First-principles data

r2SCAN predicts that orthorhombic MoSrO₄ (Cmcm) (T = 300 K) has a lattice contribution to the thermal conductivity parallel to a of 4.2 W/m·K, a lattice thermal conductivity along [010] of 3.7 W/m·K and a c-axis lattice thermal conductivity of 2.9 W/m·K. In the lab, MoSrO4 (I41/a) shows a thermal conductivity of 4.2 W/(m K) (in the basal plane, 300 K). In the lab, MoSrO4 (tetragonal, I41/a) shows a thermal conductivity of 4.2 W/(m K) (single crystal, along c, 300 K).